Computed values

orthorhombic SiGe₁₀C₃ (space group Imm2)
functional: BEEF-vdW
calculated energy band gap: 0.0 eV

tetragonal ordered Hf₀.₅Ti₀.₅Rh₃ (space group P4/mmm), +1.2% equibiaxial strain in (001)
functional: HSE06
calculated energy band gap: 0.0 eV

monoclinic ZrSn₂S₂Se₄ (space group Cm), at 4 gigapascals
functional: HSE06+D3
calculated energy band gap: 0.8 eV

orthorhombic SrGe₂Te₃ (space group Immm)
functional: HSE06
calculated energy band gap: 1.2 eV

cubic Ca₂Ge
functional: GW (G0W0@PBE)
calculated energy band gap: 1.1 eV

rhombohedral ZnAl₂Se₄ (space group R3̄m), +1% equibiaxial strain in (0001)
functional: rev-vdW-DF2
calculated energy band gap: 0.8 eV
experimental value: ZnAl2Se4 (I-4): band gap 3.52 eV (at 13 K, by optical spectroscopy, on a single crystal)

cubic In₂Bi (space group Fm3̄m)
functional: LDA
calculated energy band gap: 0.0 eV

Heusler Co₂MnGa (space group Fm3̄m), under uniaxial strain of -2.4% in the [110] direction
functional: MGGAC
calculated energy band gap: 0.0 eV
experimental value: unstrained Co2MnGa (L2_1 full Heusler, Fm-3m): band gap 0 eV (metallic, no gap)